Compound & Space group & System & Method & Result & experiment \\
\hline
W4S5Se3 & P3m1 & -3% biaxial strain in the (0001) plane & PBE+D3(BJ) & lattice constant a 3.102 Å; unit-cell edge length c 25.01 Å; ρ 9.022 g cm⁻³; mean distance to the closest neighbouring atom 2.423 Å; minimum distance from Se to its nearest neighbors 2.513 Å; longest Se–neighbour distance in the first coordination sphere 2.514 Å & - \\
monoclinic Mo₄Te₃S₅ & Cm, #8 & (100) plane strained biaxially by -1% & PBE+D3(BJ) & lattice constant a 26.43 Å; b lattice parameter 3.242 Å; unit-cell edge length c 5.554 Å; ρ 6.556 g cm⁻³; mean distance to the closest neighbouring atom 2.468 Å; minimum distance from Mo to its nearest neighbors 2.378 Å & - \\
rhombohedral K₄ZnP₂ (potassium zinc phosphide) & R3̄m, #166 & (0001) plane strained biaxially by +0.5% & GGA-PBEsol & lattice constant a 5.605 Å; unit-cell edge length c 25.87 Å; ρ 2.008 g cm⁻³; mean distance to the closest neighbouring atom 2.811 Å; minimum distance from K to its nearest neighbors 3.201 Å; longest K–neighbour distance in the first coordination sphere 3.896 Å & unstrained K4ZnP2 (R-3m): a = 5.664 Å (single crystal, single-crystal X-ray diffraction) \\
tetragonal Sr₂RuMnO₆ (strontium ruthenium manganese oxide) & I4/m, #87 & - & PBE+U & lattice constant a 5.450 Å; unit-cell edge length c 8.376 Å & - \\